In experiments on undoped Hf2 S1 Se3 (alloy, P-3m1), the band gap is 1.35 eV (300 K, optical absorption edge). According to PBE+D3(BJ), a Bi substitutional on S in Hf2 S1 Se3 in P3̄m1 (1 out of 6) has a calculated largest gap near E_F of 0.359 eV and a calculated E_LUMO − E_HOMO of 0.000 eV. According to PBEsol, a (0001)-oriented surface of Re1 W3 in R3̄m (4.5 Å slab) has a work function φ of 4.1 eV. According to SevenNet-l3i5 (machine-learned potential), a (112̄0)-oriented surface of α-NiS in P6₃/mmc (5.1 Å slab) has a surface formation energy of 0.3 J/m². According to PBE, an I substitutional on Te (next to 2 Pd and 1 Pt) in Pd1 Pt1 Se2 Te2 in Pm (1 out of 8) has a substitutional energy of 0.4 eV. At the PBEsol level, a (001)-oriented surface of Ge1 O4 Ti1 in I4₁/a (10.2 Å slab) shows a valence band maximum below the vacuum level of 7.2 eV. At the PBEsol0 level, Hf1 O8 Si2 Sn1 in I4̄m2 shows a calculated largest gap near E_F of 5.018 eV and a calculated E_LUMO − E_HOMO of 5.018 eV. At the LDA level, the (11-20) surface of InGaP2 in P3m1 (8.0 Å film) (remark: doubtful: it includes the strain energy of another functional's geometry) shows a surface formation energy of 0.7 J/m². At the PBEsol level, a (010)-oriented surface of Al3 Ga1 N4 in Cm (6.3 Å slab) shows a valence band maximum below the vacuum level of 5.9 eV. According to PET-OMat-S (machine-learned potential), the (100) surface of CrFe4 in C2/m (17.2 Å film) has a surface formation energy of 2.8 J/m². According to MACE-MPA-0 (machine-learned potential), La1 Rh1 Sn1 in P6̄2m has a ΔH_f of -0.9 eV atom⁻¹. At the r²SCAN level, a neutral N vacancy (site 2 of 3) in Al5 Ga1 N6 in P31m (36-atom host supercell) shows a net spin magnetic moment per cell of 1 Bohr magnetons and a maximum local spin moment of 0.204 Bohr magnetons. According to PBE, a (101̄0)-oriented surface of C2 Ta1 V1 in R3̄m (3.6 Å slab) has a surface formation energy of 2.7 J/m². Experimentally, TlI (Cmcm) has an electron affinity of 3 eV. At the PBE level, the (110) surface of TlI in Fm-3m (15.1 Å film) shows an EA of 3.0 eV. At the PBE level, an Al substitutional on Si (next to 3 Si and 1 Sn) in Ge2 Si3 Sn1 in P3m1 (1 out of 12) shows a density of states within about 0.4 eV of the Fermi energy of 0.106 states/eV per atom. At the optB88-vdW level, a neutral Ge vacancy in stannite-type Cu₂ZnGeS₄ (32-atom cell, chemical potentials of the pure elements) (remark: doubtful: it includes the strain energy of another functional's geometry) shows a formation energy E_f of 2.9 eV. According to PBE, Bi1 F4 Na1 in R3̄m has a polycrystalline shear modulus in the Voigt-Reuss-Hill approximation of 22.89 GPa, a Young's modulus (Voigt–Reuss–Hill average) of 58.76 GPa, an elastic constant C11 of 102.3 GPa, an elastic constant C12 of 44.61 GPa and an elastic constant C13 of 23.12 GPa. According to PBE, the (11-20) surface of Si3C in R3m (6.6 Å film) has a density of states within about 0.2 eV of the Fermi energy of 0.322 states/eV per atom. According to PBE+D3(BJ), a neutral Bi vacancy (next to 4 S and 1 Te) in Bi2Sb2S3Te3 in Cm (30-atom cell) has a mean radial displacement of the defect's first coordination shell (positive outward) of 0.177 Å and a largest host-atom relaxation distance of 0.454 Å. At the PBEsol level, a neutral Ge vacancy in Ge1 N4 Si2 in P2₁/m (28-atom cell, chemical potentials of the pure elements) shows a formation energy E_f of 9.4 eV. According to PBEsol, the (11-20) surface of ScZnAlO4 in R3m (8.0 Å film) has a surface formation energy of 1.2 J/m². At the LDA level, In1 Ni4 Sb1 in P6̄m2 shows an average volume per atom of 13 A^3/atom. At the HSE06 level, S1 Se1 Sn2 in Pmn2₁ shows a calculated largest gap near E_F of 1.205 eV and a calculated E_LUMO − E_HOMO of 1.205 eV. At the PBEsol level, a (111)-oriented surface of Cs2 Ge1 I6 in Fm3̄m (6.5 Å slab) shows a surface formation energy of 0.1 J/m². At the LDA level, Pb substituting for Bi (6-fold site) in LaBi2FeO6 in R3 (1 in 8) shows a calculated E_LUMO − E_HOMO of 0.000 eV.